In the lab, CuGaS2 (I-42d) shows a static permittivity of 7.6. r2SCAN+D3 gives chalcopyrite CuGaS2 [I-42d] a static dielectric constant ε_0 of 10.
Experiment gives IrSi3 (P63mc) a volume of 13.57 Å³/atom (diffraction). DFT-HSE06 predicts that IrSi3 [P63mc] has an average volume per atom of 15 Å³/atom.
Experimentally, KHF2 (I4/mcm) has a = 5.681, c = 6.824 Å (tetragonal). DFT-PBEsol gives alpha-KHF2 [I4/mcm] a cell parameter along the c axis of 6.757 Å.
Experimentally, Mn2VGa (Fm-3m) has an ordered moment of -1.28 μB (for Mn, 295 K, neutron diffraction at room temperature) and an ordered moment of 0.7 μB (for V, with roughly 8% anti-site disorder, at 6 K, by neutron diffraction). DFT-r2SCAN gives Heusler Mn2VGa a spin moment per Mn atom of 3.39 μB and a spin moment per V atom of 2.03 μB.